Simulation summary

Task: estimate the PBE+U result for Gd₂Os₃Ga₈Al₂ (P4/mbm).
Answer: average volume per atom 17.3 A^3/atom

Q: What does r2SCAN give for Tl₆SiGeF₁₄ (Cmmm) (at 3 GPa)?
A: The average volume per atom is 15.7 A^3/atom.

Task: estimate the r2SCAN result for Hf₃Zr₃N₄O₆ (Cm).
Answer: average volume per atom 14.0 A^3/atom

Q: What does PET-OMAD-S (machine-learned potential) give for Ti6GaAl5 (C2/m)?
A: The average volume per atom is 15.6 A^3/atom.

Task: estimate the r2SCAN result for PdTe2 (P-3m1).
Answer: average volume per atom 25.1 A^3/atom
Experimentally, it has a volume of 23.90 Å³/atom (113 K, diffraction).

Q: What does PET-OMat-S+D3(BJ) (machine-learned potential) give for SrZrO₃ (Pnma) (under uniaxial strain of -1% in the [010] direction)?
A: The average volume per atom is 13.8 A^3/atom.
In the lab, unstrained SrZrO3 (Pnma) shows a volume of 13.79 Å³/atom (diffraction).

Q: What does MACE-MPA-0 (machine-learned potential) give for GaB₃P₄ (P-43m)?
A: The average volume per atom is 13.5 A^3/atom.

Task: estimate the GFN1-xTB (tight binding) result for Ti₄MoN₅ (R-3m).
Answer: average volume per atom 9.6 A^3/atom

Q: What does SCAN give for Mo (Im-3m)?
A: The average volume per atom is 15.6 A^3/atom.
In the lab, Mo (Im-3m) shows a volume of 15.59 Å³/atom (diffraction).

Task: estimate the LDA result for hexagonal ZnS.
Answer: average volume per atom 18.6 A^3/atom
Measurements on it find a volume of 19.81 Å³/atom (diffraction).

Task: estimate the PET-OMat-S (machine-learned potential) result for Ti₂Ta₂Ru₅Ni (P4mm) (under uniaxial strain of -2.4% in the [100] direction).
Answer: average volume per atom 14.7 A^3/atom

Task: estimate the PET-OMat-S (machine-learned potential) result for MgScAlO₄ (Aem2) (at 6 GPa).
Answer: average volume per atom 10.9 A^3/atom